| crystal | symmetry | system | theory | remark | result | measured |
|---|---|---|---|---|---|---|
| RbOH | P21/m | biaxially strained by +1.5% in the (010) plane | PBEsol | - | mean electron mass 0.43 electron masses | - |
| platinum palladium nickel silicide PtPdNi2Si4 | Pm | - | vdW-DF2 | - | density of states within about 0.2 eV of the Fermi level 0.300 states/eV per atom | - |
| ZrSSe | P3m1 | - | PBE+D3(BJ) | - | elastic constant C33 46.85 GPa; elastic constant C44 13.41 GPa | - |
| GeZnSSe | P-6m2 | - | LDA | - | volume 24.6 Å³ per atom | - |
| lanthanum titanium aluminum oxide La3TiAl2O9 | Cmmm | - | LAK | - | density of states within about 0.4 eV of the Fermi level 0.167 states/eV per atom; spin polarisation near the Fermi level 64.77 %; largest spin moment on one atom 0.717 μB | - |
| yttrium aluminum oxide YAlO3 | R-3c | +1.5% uniaxial strain parallel to [0001] | PBE | - | mean electronic relative permittivity 4.231 | unstrained YAlO3 (orthorhombic distorted perovskite (Pbnm), Pnma): electronic permittivity 3.677 (single crystal, along a, 300 K, spectroscopic ellipsometry) |
| FeSi-type RuGe | - | - | PBEsol | - | volume 14.1 Å³ per atom | - |
| TiSiTaC3 | C222 | - | PBE | - | density 6.393 g/cm³; mean distance to the nearest neighbour 1.973 Å; lattice constant a 4.713 Å; lattice constant b 13.62 Å; lattice constant c 4.741 Å | - |
| TiSiO4 | Cmmm | - | RPBE | - | computed band gap 1.19 eV | - |
| tantalum molybdenum nitride TaMoN2 | P4/mmm | - | SCAN | doubtful | density of states within about 0.2 eV of the Fermi level 0.505 states/eV per atom; mean Fermi velocity 6.314 10⁵ m/s | - |
| Au2V3S6Te | P-62m | - | vdW-DF-cx | - | volume 17.2 Å³ per atom | - |
| BeZnSe2 | I-42d | - | PBE | - | hole mass (harmonic mean over directions) 0.331 m_e | - |